Simulation summary

1. alpha-germanium(II) sulfide: rVV10 energy relative to the rocksalt structure -46.19 meV/atom
2. GeSi2O6 (C222), -1% uniaxial strain along [001]: PBE0@PBE calculated band gap 7.00 eV
3. tetragonal IrRh2Al (P4/mmm): GGA-PBEsol (remark: doubtful) density of states within about 0.2 eV of the Fermi level 0.962 states/eV per atom
4. trigonal BaGa2H2 (P-3m1), uniaxially strained by -1.5% along [0001]: vdW-DF-cx volume 16.9 Å³ per atom [expt.: unstrained BaGa2H2 (P-3m1): volume 17.40 Å³/atom (diffraction)]
5. body-centered tetragonal indium metal, +1.2% equibiaxial strain in (001): PBE+D3(BJ) (remark: doubtful) energy relative to the unstrained cell 1.018 meV/atom
6. orthorhombic RbSrVO3 (Cmce): r²SCAN net moment 0.00 μB per atom
7. monoclinic Ni4Ag3In3 (P2/m), +1.5% equibiaxial strain in (100): MACE-MPA-0 (machine-learned potential) volume 17.8 Å³ per atom
8. wurtzite zinc monoxide (P6_3mc): GGA-PBEsol lattice constant a 3.237 Å, lattice constant c 5.225 Å, density 5.698 g/cm³, mean distance to the nearest neighbour 1.973 Å [expt.: a = 3.25, c = 5.2 Å, density 5606 kg/m³ (hexagonal, 293 K)]
9. trigonal Sc5AlN6 (P31m): GGA-PBE energy of formation -1.70 eV per atom
10. monoclinic Sr2AlTaTe6 (C2/m): GGA-PBEsol calculated band gap 0.00 eV
11. monoclinic TaNb2VO10 (Pm), uniaxially strained by -1% along [010]: PET-MAD-S 1.6 (machine-learned potential) energy relative to the unstrained cell 0.935 meV/atom, uniaxial stress, positive in tension -2.136 GPa
12. trigonal ordered In0.5Ga0.5N (P3m1), uniaxially strained by -1.5% along [1-100]: PET-MAD-S 1.6 (machine-learned potential) energy relative to the unstrained cell 2.005 meV/atom, uniaxial stress, positive in tension -3.076 GPa